First-principles data

Q: What does DFT (LDA) give for a 2D slab of NbTe₂?
A: The frequency of the lowest Γ-point optical mode (negative values denote imaginary frequencies) is 106.0 cm⁻¹.

Q: What does DFT-PBE give for RbH₈ScN₄ (space group #85) (remark: doubtful: it includes the strain energy of another functional's geometry)?
A: The ΔHf is -0.66 eV atom⁻¹.

Task: estimate the DFT-r2SCAN result for PtMn₃ (space group #194) (uniaxial [1-100] strain of +4.5%) (remark: doubtful: it includes the strain energy of another functional's geometry).
Answer: energy relative to the unstrained structure 10.33 meV/atom

Task: estimate the DFT-r2SCAN result for Ga₃Pt₂ (space group #164).
Answer: ΔHf -0.65 eV atom⁻¹

Task: estimate the DFT-PBE result for Nb₂W₂Ta (space group #139).
Answer: atomic volume 17.2 Å³/atom

Q: What does DFT (LDA) give for YSc2N3 (space group P4/mmm) (+1.5% biaxial strain in the (100) plane, other dimensions held)?
A: The energy relative to the unstrained structure is 7.835 meV/atom and the average in-plane stress (σxx + σyy)/2 (tensile > 0) is 7.166 GPa.

Task: estimate the PET-OMat-S (machine-learned potential) result for Mn2PtPd (space group Pmmm) (+1.2% uniaxial strain along [100]) (remark: doubtful: it relaxed to a cell whose proportions differ from the given one's by over 8%).
Answer: atomic volume 15.2 Å³/atom

Q: What does RPBE give for Hf2Ti2C3N (space group R-3m)?
A: The ΔHf is -1.16 eV atom⁻¹.

Task: estimate the B3LYP result for BiNbLi₂O₆ (space group #146).
Answer: calculated smallest direct gap 3.267 eV

Task: estimate the DFT-PBEsol result for TaNbC2 (space group R-3m) (+2.25% uniaxial strain along [0001]).
Answer: average lateral strain -0.585 %

Task: estimate the PBE+D3(BJ) result for ZnSnCdO₃ (space group #99).
Answer: cell length a 3.971 Å, lattice parameter c 10.84 Å, ρ 6.694 g/cm^3 and mean nearest-neighbor separation 2.134 Å

Q: What does MS2 give for a 2D slab of Sn₂VS₆ (remark: doubtful)?
A: The vacuum work function is 6.00 eV.

Q: What does WC give for TiMg₂SiO₆ (space group #146) (uniaxial [0001] strain of +3%) (remark: doubtful: it includes the strain energy of another functional's geometry)?
A: The energy relative to the unstrained structure is 11.90 meV/atom.

Task: estimate the DFT-PBEsol result for Fe2SnSi (space group P-6m2).
Answer: cell length a 5.013 Å, lattice parameter c 8.189 Å, ρ 7.226 g/cm^3 and mean nearest-neighbor separation 2.444 Å

Task: estimate the DFT-PBE result for Sn2Pt2S7Se (space group Cm) (-3% uniaxial strain along [010], other dimensions held).
Answer: average electron effective mass 0.44 m_e

Task: estimate the DFT-r2SCAN result for NbHfO₄ (space group #14).
Answer: calculated energy gap 0.00 eV

Task: estimate the DFT-PBE result for Na₃InO₂ (space group #47).
Answer: atomic volume 18.0 Å³/atom

Task: estimate the DFT-PBE result for InTlCu₂Se₄ (space group #82) (+2.4% uniaxial deformation along [001], cell otherwise fixed).
Answer: energy relative to the unstrained structure 2.763 meV/atom and uniaxial stress (tension positive) 1.536 GPa

Task: estimate the DFT-r2SCAN result for BiAuSr (space group #194) (remark: without LO-TO splitting).
Answer: top zone-centre optical mode 124 cm⁻¹

Q: What does optB88-vdW give for 1T-HfS₂ (shear strain of +3.38% between the [1-100] and [11-20] directions) (remark: without LO-TO splitting)?
A: The top zone-centre optical mode is 327 cm⁻¹.
In experiments on unstrained HfS2 (P-3m1), the highest zone-centre phonon is 336 cm⁻¹ (single crystal, Raman scattering).

Q: What does DFT-PBEsol give for delafossite YCuO₂ (space group #166) (shear strain of +6.75% between the [0001] and [1-100] directions)?
A: The energy relative to the unstrained structure is 2.849 meV/atom and the stress in shear is 0.893 GPa.

Task: estimate the DFT-r2SCAN result for NiRbAsO₄ (space group #148).
Answer: maximum spin magnetic moment on a single atom 1.690 μB

Q: What does GFN1-xTB (tight binding) give for NiCo₂RuSi₈ (space group #10) (under biaxial strain of -3.6% in the (100) plane)?
A: The energy relative to the unstrained structure is 4.170 meV/atom and the average in-plane stress (σxx + σyy)/2 (tensile > 0) is 1.785 GPa.

Q: What does DFT-PBEsol give for Sr2TiMnO6 (space group P4/mmm) (remark: doubtful)?
A: The DOS near EF (about ±0.2 eV) is 0.050 states/eV per atom, the spin polarization near EF is 99.91 % and the maximum spin magnetic moment on a single atom is 2.314 μB.

Q: What does PET-OMat-S (machine-learned potential) give for ordered W₀.₅Mo₀.₅As₀.₅P₀.₅ (space group #25) (uniaxial [010] strain of +4.5%)?
A: The atomic volume is 15.6 Å³/atom.

Q: What does DFT-r2SCAN give for Sc₂LuLaO₆ (space group #123) (remark: doubtful)?
A: The hole effective mass (harmonic mean over directions) is 0.709 m_e.

Task: estimate the MACE-MPA-0 (machine-learned potential) result for V₄AgLuO₁₂ (space group #2).
Answer: GH 23.78 GPa, modulus of elasticity (Hill average) 64.59 GPa, Poisson's ratio (Voigt–Reuss–Hill average) 0.358, polycrystalline longitudinal elastic wave velocity vl 5.211 km s⁻¹, transverse wave speed cT in a polycrystalline solid 2.450 km s⁻¹ and θD from the mean sound velocity 327.2 K

Q: What does HSE06@PBE give for GeSi3C4 (space group P3m1) (+1.5% uniaxial strain along [0001])?
A: The calculated smallest direct gap is 4.341 eV.

Task: estimate the DFT-PBEsol result for HfSi₂N₄ (space group #9).
Answer: ⟨d⟩ from the Hf site to its 4 NNs 2.093 Å

Q: What does WC give for ordered Co₂Si₀.₇₅Ge₀.₂₅ (space group #6) (uniaxial [010] strain of -3%) (remark: doubtful: the average over energy may be far from the value at the Fermi level itself, and can even change the other way)?
A: The DOS near EF (about ±0.4 eV) is 1.007 states/eV per atom.

Task: estimate the PW91 result for InAlGaP₃ (space group #156) (P3m1 configuration, 50% heteroatomic pairs) (remark: doubtful: it includes the strain energy of another functional's geometry).
Answer: ΔHf -0.42 eV atom⁻¹

Task: estimate the r²SCAN+rVV10 result for GeZr4O10 (space group I4/mmm) (at 8 GPa).
Answer: calculated smallest direct gap 0.983 eV